Simulation summary

Formula; Symmetry; Case; Theory; Remark; Result; observed
Sc5PtAu4; P4/mmm; -; WC; -; density of states within about 0.2 eV of the Fermi energy 0.777 states/eV per atom; -
MgZrCd; P4/nmm; -; rSCAN; -; enthalpy of formation -0.12 eV/atom; -
tetragonal potassium silver zinc fluoride (KAgZn2F6); P4/mmm, no. 123; -; HSE06; -; computed band gap 4.72 eV; -
tetragonal Zn4PbSSe4; I-4m2, no. 119; -; PBEsol; without LO-TO splitting; maximum zone-center phonon frequency (no LO-TO splitting) 288 cm^-1; -
tetragonal Mn-Rh-Cd compound MnRh2Cd4; P4/mmm, no. 123; -; MACE-MPA-0 (machine-learned potential); -; incompressibility 88 GPa; -
orthorhombic Pb4Ge3Sn; Cmm2, no. 35; -; LDA; doubtful: it includes the strain energy of another functional's geometry; enthalpy of formation 0.26 eV/atom; -
orthorhombic lead tin mercury selenide (PbSn2HgSe4); Imma, no. 74; Imma order with 46% unlike pairs; PBEsol; -; V/N 26.0 Å3/atom; -
monoclinic Ni-Au-Sn compound Ni3Au3Sn2; Pm, no. 6; +0.8% biaxial strain in the (001) plane; rSCAN; -; computed band gap 0.00 eV; -
Ti3MoZn2; Cmmm; -; SevenNet-l3i5 (machine-learned potential); -; V/N 15.8 Å3/atom; -
tetragonal U-Ru-Ga compound U2Ru2Ga; P4/mbm, no. 127; -; HSE06; doubtful: it includes the strain energy of another functional's geometry; enthalpy of formation -0.37 eV/atom; -
hexagonal HfSSe; P6_3mc, no. 186; -0.75% uniaxial strain along [1-100]; r2SCAN+rVV10; -; V/N 23.9 Å3/atom; -
tetragonal La-Au-Al compound LaAu4Al3; P4/mmm, no. 123; -; PET-OMAD-S (machine-learned potential); -; enthalpy of formation -0.55 eV/atom; -
TlSe-type InGaSe2; I4/mcm; started as P4/ncc; r²SCAN; -; "density 5.514 g cm⁻³; average nearest-neighbor distance 2.575 Å; lattice constant a 8.218 Å; lattice constant c 6.109 Å; minimum nearest-neighbour distance for Ga 2.416 Å"; a = 8.051, c = 6.317 Å (X-ray diffraction)
orthorhombic lithium metasilicate (Li2SiO3); Cmc2_1, no. 36; +3.6% uniaxial strain along [010]; PBEsol; -; static dielectric constant ε0 6.6; unstrained Li2SiO3 (Cmc21): static permittivity 6.7 (1 kHz to 10 MHz)
monoclinic CdAu2GeS3Se; Cm, no. 8; -; HSE06; -; V/N 24.2 Å3/atom; -
monoclinic tungsten diarsenide (WAs2); C2/m, no. 12; -1.2% biaxial strain in the (100) plane; r²SCAN; -; "largest As–ligand distance in the first coordination shell 2.964 Å; strain perpendicular to the (100) plane 0.903 %"; -
Sc6BC; P2/m; -0.8% biaxial strain in the (001) plane; r²SCAN; -; "density of states within about 0.2 eV of the Fermi energy 1.026 states/eV per atom; ΔE vs. the undeformed cell 1.522 meV/atom; ⟨σ∥⟩ (tension positive) -1.394 GPa"; -
rock-salt YSe; Fm-3m; -; SevenNet-l3i5 (machine-learned potential); -; "polycrystalline shear modulus in the Voigt-Reuss-Hill approximation 22.96 GPa; VRH-averaged elastic modulus E 62.69 GPa; elastic stiffness c11 177.5 GPa; elastic stiffness c12 27.42 GPa; elastic stiffness c44 7.34 GPa; Poisson's ratio νH in the Hill approximation 0.365"; -
monoclinic BiAg2PO6; C2/m, no. 12; -; vdW-DF-cx; doubtful: it includes the strain energy of another functional's geometry; enthalpy of formation -1.06 eV/atom; -
monoclinic lead nickel tungstate (Pb2NiWO6); C2/m, no. 12; -; WC; -; magnetic moment per atom 0.20 Bohr magnetons per atom; -
monoclinic C6H10S6; C2, no. 5; at 6 GPa; RS-DDH; -; computed band gap 2.75 eV; -
trigonal platinum nickel silicide (Pt2NiSi2); P3m1, no. 156; -; PET-OMat-S (machine-learned potential); -; enthalpy of formation -0.32 eV/atom; -
tetragonal Ag-Ni-Rh-Al compound Ag2NiRhAl2; P4mm, no. 99; at 5 GPa; PET-MAD-S 1.6 (machine-learned potential); -; V/N 13.9 Å3/atom; -
W18O49; P2/m; +1.5% biaxial strain in the (001) plane, other dimensions held; r²SCAN; doubtful; ΔE vs. the undeformed cell 10.45 meV/atom; -